DFT results

formula	symmetry	case	method	mean atomic volume [Å^3/atom]	experiment
Al$_{5}$CuIrTi	P3m1	ε$_{biax}$ = +3% in the (0001) plane	PBEsol	15.8	-
montroydite (HgO)	Pnma	[100] axis strained uniaxially by -0.75%	r²SCAN+rVV10	16.1	unstrained HgO (Pnma): volume 16.07 Å³/atom (diffraction)